[r2SCAN+rVV10] HfSe3(10-2) surface (#11): surface formation energy = 0.37 J m-2
[r²SCAN] CoPt3Si8(221) surface (#221), spin-unpolarized: surface formation energy = 1.14 J m-2
[r2SCANh] Ba24Ge7WO40 (#119): volume per atom = 17.4 Å³/atom
[r²SCAN] Sc2Ir6B(111) surface (#225): vacuum work function = 5.15 eV
[r²SCAN] Na2TiGeO5 (P4/nmm): bulk modulus K = 94 GPa
[r²SCAN] Ga32Al15AsO72 (#143): magnetic moment per atom = 0.00 μB/atom
[G₀W₀@r2SCAN, with the vacuum from r2SCAN] Ga2Si2O7 (P21/c), (100) surface: depth of the G0W0 conduction band minimum below the vacuum level at the most stable surface = 3.77 eV, G₀W₀ ionization energy (IE) of the lowest-energy facet = 10.83 eV
[r²SCAN] La2Ni9Al (#65): ΔE_f = -0.32 eV/atom; vs experimental value: LaNi4.5Al0.5 (alloy, P6/mmm): formation enthalpy -191.8 kJ/mol, or -0.3313 eV/atom (298.15 K, solution calorimetry in HCl)
[r2SCAN+rVV10] SeOF2 (P21): volume per atom = 13.5 Å³/atom; vs experimental value: SeOF2 (Pca21): volume 16.44 Å³/atom (diffraction)
[r²SCAN] Nb3Ga2(210) surface (#127): surface formation energy = 2.52 J m-2
[RPBE] Ca2CuAg(001) surface (#38): RPBE adsorption energy of H = -0.258 eV, RPBE E_ad(CO) = -0.79 eV, DFT-RPBE adsorption energy of atomic hydrogen minus that of CO = 0.53 eV
[r²SCAN] Ba3La4O9 (R3): equilibrium crystal shape (ECS) flatness = 1.04
[r²SCAN] BaMg8Zn4 (#139): ΔE_f = -0.11 eV/atom
[r²SCAN] Mg8Mn3O11 (#166): shear modulus G = 108 GPa, elastic modulus (E) = 265 GPa
[PBEsol] Nb2AlC MAX phase (#194): bulk modulus K = 184 GPa; vs experimental value: bulk modulus 208 GPa (powder, synchrotron X-ray diffraction in diamond-anvil cell)
[a learned potential, on slabs that it relaxed and DFT didn't] EuAl2Se4 (Cccm): ⟨γ⟩_Wulff (MLIP-relaxed slabs, not DFT-relaxed) = 0.41 J m-2, percentage area of the dominant form in the equilibrium habit, from slabs optimised with a machine-learned interatomic potential and not DFT = 65 %, equilibrium crystal shape (ECS) flatness (slabs relaxed by ML potential, not DFT) = 1.03, equilibrium morphology elongation (slabs optimised with an ML potential, not with DFT) = 1.63, sphericity of the equilibrium crystal shape from slabs relaxed with a machine-learning potential rather than DFT = 0.85